First-principles data

DFT (r2SCAN) run on high quartz (silica) finished: effective mass of electrons = 0.52 mₑ; vs expt.: SiO2 (amorphous): electron mass 0.5 m_e (film, tunnelling effective mass, thermally grown thin oxide, Fowler-Nordheim tunnelling)
DFT (r2SCAN) run on GeMgO2 [P4mm] finished: calculated Eg = 1.8 eV
DFT-PBE run on cubic strontium molybdate(IV) [Pm-3m] finished: volume per atom = 13 A^3/atom
r²SCAN+rVV10 run on ordered Cd0.5Zn0.5O [R3m] finished: volume per atom = 14 A^3/atom
DFT-PBEsol run on WMoSeTe2S [P3m1] finished: harmonic mean of the directional hole effective masses = 0.953 mₑ
DFT (r2SCAN) run on O3SbTi [R3m] finished: density = 5.279 g cm⁻³, ⟨dNN⟩ = 1.978 Å, lattice constant a = 5.778 Å, unit cell dimension c = 7.103 Å, ⟨dNN⟩ (Sb site, 3-fold coordination) = 2.028 Å
DFT-PBE run on Na2O6Si2Zn [Fdd2] finished: volume per atom = 13 A^3/atom; vs expt.: volume 12.87 Å³/atom (diffraction)
DFT-PBEsol run on Ga2NiS2Se2 [C2] finished: volume per atom = 21 A^3/atom
BLYP run on potassium tellurite (K2TeO3) [P-3], -4.5% biaxial strain in the (0001) plane finished: calculated Eg = 3.5 eV
DFT (LDA) run on Ge4SSe3 [Pm] (remark: without LO-TO splitting) finished: highest phonon wavenumber at q = 0 (without LO–TO splitting) = 282 1/cm
PBE+D3 run on Cs2Au2Br5F [Fmm2] finished: effective mass of electrons = 0.27 mₑ
PET-OMat-S (machine-learned potential) run on N4Ti2VZr [P2/m], +1% biaxial strain in the (010) plane finished: volume per atom = 10 A^3/atom
DFT-PBE run on CdNa4Tl3 [P-4m2], -1% biaxial strain in the (100) plane finished: unit cell dimension c = 7.594 Å, density = 6.296 g cm⁻³, ⟨dNN⟩ = 3.242 Å, minimum first-shell coordination distance d_min of Cd = 3.223 Å, maximum first-shell bond length around cadmium = 3.279 Å, strain component in the direction normal to (100) = 0.572 %
GW (G0W0@PBE) run on cubic cesium tin bromide [Pm-3m] finished: calculated Eg = 1.3 eV
DFT-PBE run on Pb2SnTiO6 [Amm2] finished: volume per atom = 14 A^3/atom
DFT-PBE run on cubic GeO3Ti (remark: doubtful) finished: harmonic mean of the directional hole effective masses = 1.513 mₑ
DFT-PBE run on rock-salt potassium iodide finished: polycrystalline shear modulus in the Voigt-Reuss-Hill approximation = 6.08 GPa, Young's modulus E in the Hill approximation = 15.35 GPa, C11 = 24.45 GPa, C12 = 3.95 GPa, C44 = 4.22 GPa; vs expt.: shear modulus 6.21 GPa, Young's modulus 14 GPa, C11 27.6 GPa (NaCl structure, single crystal, 298 K, adiabatic, ultrasonic), C12 4.5 GPa (cubic, single crystal, 300 K), C44 3.7 GPa (rocksalt)
PET-OMat-S (machine-learned potential) run on cubic trivanadium silicide, -3% biaxial strain in the (111) plane finished: strain energy = 25.90 meV/atom, mean in-plane stress σ∥ (positive = tensile) = -11.32 GPa
PBE+D3(BJ) run on S4SnV [P2/m], +3% biaxial strain in the (100) plane finished: magnetic moment = 0.1 μB/atom
DFT-PBEsol run on cubic Laves phase Cr2Nb, +2.4% biaxial strain in the (001) plane, other dimensions held finished: ⟨dNN⟩ = 2.592 Å, minimum first-shell coordination distance d_min of Nb = 2.860 Å, maximum first-shell bond length around niobium = 3.022 Å
DFT-PBEsol run on CrGe2Lu [Cmcm] finished: mean density of states in a window of roughly ±0.2 eV centred on EF = 0.729 states/eV per atom, near-EF spin polarization = 9.34 %, largest atomic spin magnetic moment = 1.669 μ_B
DFT-PBE run on rutile germania (remark: doubtful) finished: mean high-frequency relative permittivity = 4.562, orientationally averaged refractive index in the long-wavelength limit = 2.136; vs expt.: electronic permittivity 4.1 (in the basal plane), refractive index 2.05 (tetragonal, rutile)
DFT (r2SCAN) run on Ag2NbO6Ta [R3], +2.4% biaxial strain in the (11-20) plane finished: calculated lowest direct band-gap energy E_dir = 2.363 eV
optB88-vdW run on CuAu-type copper indium diselenide, +2% uniaxial strain along [001] finished: strain energy = 1.007 meV/atom, longitudinal stress in uniaxial tension (+) or compression (−) = 0.622 GPa